Computed values

crystal  symmetry  system  functional  result  measured
FeIK2O6  R-3m, no. 166  -  r2SCAN+U  largest site-resolved magnetic moment 4.04 μB; energy by which FM order is favored over the best competing order -23.6 meV per magnetic atom  -
Pb3Pt2  P6_3/mmc, no. 194  -  DFT (r2SCAN)  rigidity modulus 24 GPa; Young's modulus E 67 GPa  -
Be4RuSi  F-43m, no. 216  -  DFT (r2SCAN)  E_f -0.39 eV/atom  -
As2Cu4Rb  R-3m, no. 166  no spin  DFT (r2SCAN)  theoretical density 6.24 g/cm3; E_coh 3.36 eV/atom; density of states at the Fermi level 0.28 per eV per atom  -
CdF6Th  P2_1/m, no. 11  -  DFT (r2SCAN)  cell volume per atom 13.1 A^3/atom  -
potassium ferrite  C2, no. 5  -  r2SCAN+U  E_f -1.65 eV/atom  KFeO2 (Pbca): formation enthalpy = -691 kJ/mol, or -1.79 eV/atom (298 K, thermochemical tables)
B2RuY  Pnma, no. 62  -  DFT (r2SCAN)  theoretical density 7.06 g/cm3; energy relative to the most stable decomposition products 2 meV atom⁻¹; E_coh 6.35 eV/atom; density of states at the Fermi level 0.63 per eV per atom  -
Bi2F4O2Sn  Cmcm, no. 63  -  DFT-PBE  net spin moment 0.00 μB per atom  -
Sc10Al3Sn3  P-62m  -  DFT-PBE  E_f -0.50 eV/atom  -
wurtzite-derived Mg2N3Sb  -  -  DFT (r2SCAN)  theoretical density 4.35 g/cm3; energy relative to the most stable decomposition products -14 meV atom⁻¹; E_coh 3.92 eV/atom  -
FMnO3Ta  Pc, no. 7  -  r2SCAN+U  E_f -2.96 eV/atom  -
In3Ru  P4_2/mnm, no. 136  -  DFT (r2SCAN)  cell volume per atom 22.5 A^3/atom  -